crystal  space group  system  theory  average volume per atom [A^3/atom]  observed
LuScIn4S8  #12  -  r²SCAN+SOC  24  -
ordered Hg0.75Zn0.25Se0.25S0.25Te0.5  #38  -  WC  29  -
Heusler TiCu2In  #225  -  DFT (LDA)  14  volume = 15.05 Å³/atom (diffraction)
ordered BaO4I1.5Br0.5  #5  -  DFT-r2SCAN  21  -
Ga3Al2Bi3Sb2  #5  -  DFT-r2SCAN  31  -
ordered Mg0.5Hg0.5SnP2  #82  [001] axis strained uniaxially by -1.6%  DFT-HSE06  25  -
B1 CaO  -  [110] axis strained uniaxially by +1.6%  PET-OMat-S (machine-learned potential)  14  unstrained CaO (Fm-3m): volume = 13.92 Å³/atom (300 K, diffraction)
ordered In0.8Al0.2Sb  #82  -  DFT (LDA)  33  -
ZrPt2S2Te4  #156  external pressure of 0.5 GPa  optB88-vdW  25  -
LaMgGa2Al  #119  -  DFT-PBEsol  21  -
NbIrSn  F-43m  +1.6% biaxial strain in the (001) plane  DFT-r2SCAN  20  -
Mg2ZnO3  #139  [001] axis strained uniaxially by -0.8%  TM  9  -
Ba3SSe2  #164  -  DFT-PBEsol  34  -
TiSi2C3  #119  [001] axis strained uniaxially by +1.5%  MACE-MPA-0+D3(BJ) (machine-learned potential)  11  -
BaTe  #194  external pressure of 1.5 GPa  r²SCAN+D4  42  BaTe (Fm-3m) at ambient pressure: volume = 42.62 Å³/atom (diffraction)
ZnGa2  Fm-3m  -  r²SCAN+rVV10  18  -